First-principles data

PBEsol+D3(BJ) predicts that As3 Cs2 (space group Fmmm, No. 69) has a volume of 36 Å³ per atom.
GGA-PBEsol gives Au4 Ni1 Y5 (space group P4/mmm, No. 123) a volume of 22 Å³ per atom.
MACE-MPA-0 (machine-learned potential) predicts that Eu1 In4 (space group C2/m, No. 12) has a volume of 28 Å³ per atom. When Eu1 In4 (C2/m) is measured, the volume is 27.29 Å³/atom (diffraction).
HSE gives LiCaAs (space group Pnma) a volume of 21 Å³ per atom.
HSE predicts that Al1 Cu1 Hg2 Se4 (space group I-4, No. 82) has a volume of 25 Å³ per atom.
r2SCAN+rVV10 gives Mo2 S1 Se7 Sn2 (space group Pm, No. 6) a volume of 23 Å³ per atom.
HSE predicts that Bi1 C2 La6 Sb1 (space group Fm-3m, No. 225) has a volume of 28 Å³ per atom.
vdW-DF-cx predicts that Hf2 In1 Pt2 Sb1 (space group I-42d, No. 122) has a volume of 21 Å³ per atom.